DFT results

Task: estimate the MACE-MPA-0 (machine-learned potential) result for fcc gold.
Answer: G_VRH 19.48 GPa, E_Hill 55.76 GPa, elastic modulus C11 151.0 GPa, elastic modulus C12 127.2 GPa and elastic modulus C44 27.16 GPa
Experimentally, Au (Fm-3m) has a shear modulus of 28 GPa (hard), a Young's modulus of 78.5 GPa (300 K), a C11 of 190 GPa, a C12 of 157 GPa (fcc, single crystal, 298 K) and a C44 of 40 GPa (single crystal).